First-principles data

| Compound | Space group | Case | Method | Remark | Volume [Å3/atom] | observed |
|---|---|---|---|---|---|---|
| Ga₃InO₆ | R3, #146 | -0.8% biaxial strain parallel to (0001) | GFN1-xTB (tight binding) | - | 11.0 | - |
| CdTe₂Zn | R3m, #160 | +0.75% biaxial strain parallel to (0001) | DFT-PBE | - | 33.2 | - |
| InP | I4/mcm, #140 | - | MACE-MPA-0 (machine-learned potential) | - | 21.4 | InP (F-43m): volume = 25.27 Å³/atom (diffraction) |
| H₃LiO₃Si | Pna2₁, #33 | - | PBE+D3(BJ) | - | 10.1 | - |
| KLaZr2O6 | I-42m | - | SevenNet-l3i5 (machine-learned potential) | - | 14.3 | - |
| CdRuP2 | R3m | - | SevenNet-0 (machine-learned potential) | doubtful: it relaxed to a cell whose proportions differ from the given one's by over 8% | 18.3 | - |
| S₂V | P-3m1, #164 | - | vdW-DF-cx | - | 16.6 | - |
| Mg₆S₄SeTe | P3m1, #156 | - | AM05 | - | 24.9 | - |
| Ti6CN5 | P2/m | -1.5% uniaxial strain along [010] | DFT-PBEsol | - | 9.3 | - |
| LiAsF6 | R-3 | - | DFT-PBEsol | - | 12.2 | - |
| α-B | R-3m, #166 | uniaxial strain ε = +1.5% along [1-100] | DFT-PBEsol | - | 7.2 | unstrained B (R-3m): volume = 7.32 Å³/atom (diffraction) |
| Li2VSe2 | Fmm2 | -2% biaxial strain in the (001) plane | DFT-PBEsol | - | 19.7 | - |
| Cd₃Ga₂Pt₃ | Pmm2, #25 | - | DFT-PBEsol | - | 16.8 | - |
| beta-Hg₂MoO₄ | P2₁/c, #14 | - | PET-OMat-S+D3(BJ) (machine-learned potential) | - | 18.2 | - |
| PrMn5Sn | Pnma | - | DFT-PBE | - | 16.5 | - |
| Al₃C₅Hf₃ | P6₃/mmc, #194 | - | PET-MAD-S 1.6 (machine-learned potential) | - | 11.9 | - |